Computed values

Crystal, Space group, Method, Remark, Volume [Å³/atom], measured
cubic tantalum carbide, -, r²SCAN, -, 11, volume 11.04 Å³/atom (diffraction)
GeSb2Se4, R3m, rev-vdW-DF2, -, 26, -
ordered Hf0.5Zr0.5Cl4, "P-1, no. 2", SevenNet-0+D3(BJ) (machine-learned potential), -, 27, -
HfTi5Cr2N8, "I4/mmm, no. 139", GGA-PBEsol, not the ground state, 9, -
AlInGa2Sb4, "Pm, no. 6", GGA-PBEsol, -, 30, -
ordered GeS0.5Se0.5, "P21/m, no. 11", rev-vdW-DF2, -, 22, -
Sr2ZrTiO6, P4/mmm, MACE-MPA-0+D3(BJ) (machine-learned potential), -, 13, -
PtSSe, P21/m, PBE+D3(BJ), -, 19, -